Calculated properties

GaCuPdTi [F-43m, no. 216]
functional: PBEsol
volume: 13.9 Å³ per atom

2-manganese tetraphosphide [P-1, no. 2], under biaxial strain of -1% in the (010) plane
functional: PBEsol
volume: 13.9 Å³ per atom
experiment: unstrained MnP4 (P-1): volume 14.61 Å³/atom (diffraction)

dipotassium tellurate (K₂TeO₄) [I-42m, no. 121]
functional: r2SCAN+D3(BJ)-ATM
volume: 25.6 Å³ per atom
experiment: K2TeO4 (Pnma): volume 18.52 Å³/atom (diffraction)

AgScTe₂ [P-4m2, no. 115]
functional: rev-vdW-DF2
volume: 31.0 Å³ per atom